First-principles data

Ni31Si12 (P321) by PBE+D3 → lattice constant a 6.597 Å, lattice constant c 12.139 Å [lab value: a = 6.671 Å (trigonal P321, diffraction)]
tetragonal Au2Tm (I4/mmm) by rev-vdW-DF2 → lattice constant a 3.669 Å, lattice constant c 8.925 Å [lab value: a = 3.644, c = 8.896 Å (diffraction)]
RbSn2Br5 (I4/mcm) by B3LYP → lattice constant a 8.908 Å, lattice constant c 15.582 Å [lab value: a = 8.433, c = 14.735 Å (tetragonal, (NH4)Pb2Br5 type, 295 K, neutron powder diffraction)]
chalcopyrite AgInSe2 (I-42d) by AM05 → lattice constant a 6.085 Å, lattice constant c 11.920 Å [lab value: a = 6.09, c = 11.67 Å (chalcopyrite)]
orthorhombic perovskite sodium manganese trifluoride by revPBE → lattice constant a 5.902 Å, lattice constant b 8.254 Å, lattice constant c 5.705 Å [lab value: a = 5.747, b = 8.004, c = 5.548 Å (diffraction, on the paper's own axes)]
wurtzite zinc oxide by revPBE → lattice constant a 3.307 Å, lattice constant c 5.336 Å [lab value: a = 3.249, c = 5.207 Å (wurtzite, 300 K)]
ScAg2 (I4/mmm) by r2SCAN+D4 → lattice constant a 3.519 Å, lattice constant c 8.882 Å [lab value: a = 3.519, c = 8.992 Å (MoSi2 type)]
B2 IrLu (Pm-3m) by DFT-HSE06 → lattice constant a 3.343 Å [lab value: a = 3.33 Å (CsCl type)]
cubic Nb4GaS8 (F-43m) by revTPSS → lattice constant a 9.997 Å [lab value: a = 10.02 Å (X-ray diffraction)]
orthorhombic CaMgSi (calcium magnesium silicide) (Pnma) by vdW-DF3-opt2 → lattice constant a 7.402 Å, lattice constant b 4.401 Å, lattice constant c 8.247 Å [lab value: a = 7.482, b = 4.432, c = 8.313 Å (on the paper's own axes)]
vacancy-ordered double perovskite cesium tellurium bromide (Fm-3m) by rev-vdW-DF2 → lattice constant a 10.900 Å [lab value: a = 10.916 Å (single crystal, 293 K, single-crystal X-ray diffraction)]
Er-211 (Er211) by BLYP → lattice constant a 12.278 Å, lattice constant b 5.725 Å, lattice constant c 7.312 Å [lab value: a = 12.12, b = 5.613, c = 7.093 Å (diffraction, on the paper's own axes)]
L12 Rh3Th by optB86b-vdW → lattice constant a 4.102 Å [lab value: a = 4.139 Å (Cu3Au type)]
MgCr2O4 (Fd-3m) by DFT (LDA) → lattice constant a 8.191 Å [lab value: a = 8.32 Å (cubic spinel, 20 K, synchrotron x-ray powder diffraction)]
rhombohedral potassium iodate (R3m) by PBE+D3 → lattice constant a 6.214 Å, lattice constant c 7.950 Å
langasite-type STGS by DFT (LDA) → lattice constant a 8.181 Å, lattice constant c 5.015 Å [lab value: a = 8.293, c = 5.078 Å (diffraction)]
Heusler GaHfNi2 by r2SCAN-L → lattice constant a 6.055 Å [lab value: a = 6.045 Å (diffraction)]
tetragonal AlNdGe (I41md) by r2SCAN+D3 → lattice constant a 4.241 Å, lattice constant c 14.613 Å [lab value: a = 4.224, c = 14.624 Å (tetragonal LaPtSi type, 4.8 K, single crystal neutron diffraction)]
Sr2CdGe2OS6 (P-421m) by DFT-PBE → lattice constant a 9.757 Å, lattice constant c 6.280 Å [lab value: a = 9.592 Å (tetragonal)]
ferroelectric lithium niobate by vdW-DF3-opt2 → lattice constant a 5.139 Å, lattice constant c 13.888 Å [lab value: a = 5.151, c = 13.867 Å (powder XRD of ground crystal)]
Ti2Ag (I4/mmm) by DFT-HSE06 → lattice constant a 2.961 Å, lattice constant c 11.708 Å [lab value: a = 2.95 Å (MoSi2 type (C11b))]
mullite-type Ga4Bi2O9 by DFT-r2SCAN → lattice constant a 7.971 Å, lattice constant b 8.329 Å, lattice constant c 5.915 Å [lab value: a = 7.733, b = 8.173, c = 5.823 Å (293 K, diffraction, on the paper's own axes)]
Yb2CdS4 (Fd-3m) by OFR2 → lattice constant a 11.034 Å [lab value: a = 11.04 Å (spinel)]
argyrodite-type Ag7AsS6 by vdW-DF3-opt2 → lattice constant a 10.452 Å [lab value: a = 10.475 Å (diffraction)]
hexagonal Bi3TeO9B (P63) by BEEF-vdW → lattice constant a 8.994 Å, lattice constant c 5.904 Å [lab value: a = 8.751, c = 5.898 Å (293 K, diffraction)]
Heusler GaTiNi2 by r2SCANh → lattice constant a 5.818 Å [lab value: a = 5.88 Å (diffraction)]
triclinic K2Mo2O7 (potassium dimolybdate) (P-1) by DFT (LDA) → lattice constant a 6.801 Å, lattice constant b 7.075 Å, lattice constant c 7.342 Å, cell angle α 83.18 degrees, cell angle β 66.51 degrees, cell angle γ 84.23 degrees
FeI2 (P-3m1) by DFT-PBE → lattice constant a 4.021 Å, lattice constant c 7.575 Å [lab value: a = 4.04, c = 6.74 Å (CdI2 type)]
vacancy-ordered double perovskite Cs2SnBr6 (Fm-3m) by SCAN → lattice constant a 10.916 Å [lab value: a = 10.79 Å (J1_1 (K2PtCl6 type), diffraction)]
titanite-type CaSi2O5 (C2/c) by LAK → lattice constant a 6.378 Å, lattice constant b 8.421 Å, lattice constant c 6.564 Å, cell angle β 113.36 degrees [lab value: a = 6.342 Å (single crystal, single-crystal X-ray diffraction at room pressure, on the paper's own axes)]
otavite (cadmium carbonate) by RPBE → lattice constant a 5.048 Å, lattice constant c 17.098 Å [lab value: a = 4.92, c = 16.298 Å (calcite type (otavite), 299 K, X-ray diffraction)]
trigonal TiBr2 (titanium dibromide) (P-3m1) by vdW-DF3-opt2 → lattice constant a 3.583 Å, lattice constant c 6.452 Å [lab value: a = 3.629, c = 6.492 Å (CdI2 type)]